{"compound": "Tl5Sr", "space_group": "#189", "method": "r2SCAN, for the best-conducting or the mean polarisation", "remark": "above a zero of ε1 at 0.64 eV that is too damped to count", "lowest plasmon resonance energy (max-conductivity or avg. polarization) [eV]": 9.96}
{"compound": "ZnNaKO2", "space_group": "#12", "method": "r2SCAN, averaged at 300 K", "average hole effective mass [m_0]": 3.38}
{"compound": "Sn3LiNa2", "space_group": "#141", "method": "r²SCAN", "mass density [g/cm³]": 4.58, "decomposition energy ΔEd (compound minus competing phases) [meV per atom]": 14, "E_coh [eV/atom]": 2.52, "DOS at EF [per eV per atom]": 0.27}
{"compound": "Mg11Sr4Li5P4", "space_group": "#129", "system": "substrate: InAs(001)", "method": "r²SCAN", "ε_misfit on InAs(001) (best simple lattice match) [%]": 1.6, "strain ε of the best symmetry-retaining coincidence lattice with InAs(001) [%]": 1.6, "epitaxial strain on InAs(001) (best simple symmetry-preserving lattice match) [%]": 1.6, "smallest commensurate supercell area on InAs(001) with strain ≤ 2% [Å²]": 19}
{"compound": "Cs2Te2Br", "space_group": "I4/mmm", "method": "PBEsol", "mean atomic volume [Å^3/atom]": 40.0}
{"compound": "Bi2Sr2IBr", "space_group": "#129", "method": "rev-vdW-DF2", "computed bandgap energy [eV]": 0.00}
{"compound": "chalcopyrite SnMgAs2", "method": "r²SCAN", "net spin moment [μB per atom]": 0.00}
{"compound": "Pd4PtAlI2", "space_group": "I4/mmm", "method": "r2SCAN+rVV10", "mass density [g/cm³]": 9.21, "decomposition energy ΔEd (compound minus competing phases) [meV per atom]": 8, "E_coh [eV/atom]": 4.24, "DOS at EF [per eV per atom]": 0.26}
{"compound": "Zr2HfN4", "space_group": "#166", "method": "r2SCAN+rVV10", "net spin moment [μB per atom]": 0.00}
{"compound": "Cu2MgTe2", "space_group": "P-3m1", "method": "r2SCAN+rVV10, averaged at 300 K", "average hole effective mass [m_0]": 1.07}
{"compound": "AgKTe", "space_group": "#62", "method": "r2SCAN+rVV10", "mass density [g/cm³]": 5.36, "E_coh [eV/atom]": 2.93}
{"compound": "rutile MgF2", "space_group": "#136", "method": "r2SCAN, of the electrons alone, at long wavelengths", "n": 1.397, "Δn": 0.012, "lab value": "refractive index = 1.39 (at 500 nm, wavelength approximate), size of the birefringence = 0.012 (single crystal, at 589.3 nm)"}
{"compound": "Li4CaSn4Te7", "space_group": "P3m1", "method": "r2SCAN+rVV10 with independent particles and HSE06's gap, where absorption reaches 1 per μm", "threshold energy hν for an absorption coefficient of 1 per micron [eV]": 0.90}
{"compound": "TiBa2O4", "space_group": "#63", "method": "r2SCAN+rVV10", "net spin moment [μB per atom]": 0.00}
{"compound": "SnI2Cl6", "space_group": "#2", "method": "rev-vdW-DF2", "formation energy [eV/atom]": -0.65}
{"compound": "Cd2Mg3Ba", "space_group": "#191", "method": "r2SCAN, from the optical spectrum", "Drude plasma frequency [eV]": 4.81}
{"compound": "hexagonal In2ZnS4", "space_group": "#186", "method": "r²SCAN", "me* [m_0]": 0.20}
{"compound": "ZrSe2", "space_group": "#164", "method": "HSE06+D3", "computed bandgap energy [eV]": 0.55, "lab value": "band gap = 1.2 eV (1T)"}
{"compound": "Tc4LaGe2", "space_group": "#65", "system": "element: Ge", "method": "r2SCAN, harmonic", "single-axis r.m.s. atomic displacement √⟨u²⟩ of Ge at T = 298 K (r2SCAN meta-GGA) [Å]": 0.066}
{"compound": "defect chalcopyrite In2ZnSe4", "system": "temperature: 300, bands: hse06, carriers: holes, doping: 19", "method": "derived from HSE06 and from r2SCAN's bands fitted to HSE06's (with spin-orbit coupling)", "computed Eg^SOC [eV]": 1.82, "lab value": "band gap = 1.82 eV (defect chalcopyrite, photoelectric)"}
{"compound": "PtMgLi2", "space_group": "#216", "method": "r²SCAN", "electrical resistivity of a square nanowire 8 nm wide at 300 K (r2SCAN) [μΩ-cm]": 29.1}
{"compound": "SrGeS2", "space_group": "#11", "system": "temperature: 300", "method": "Boltzmann equation in PET-MAD (on a structure that the potential relaxed and DFT didn't)", "phonon mean free path at 50% cumulative lattice thermal conductivity at 300 K (BTE, machine-learning potential) [nm]": 26.8}
{"compound": "Be7Os2Si2B", "space_group": "#160", "method": "phonons alone in r2SCAN, at 300 K", "r2SCAN electron mean free path at 300 K [nm]": 5.1}
{"compound": "Sn3PbNiBa", "space_group": "#63", "method": "r2SCAN, from the Fermi surface", "mean intraband plasma frequency [eV]": 4.31}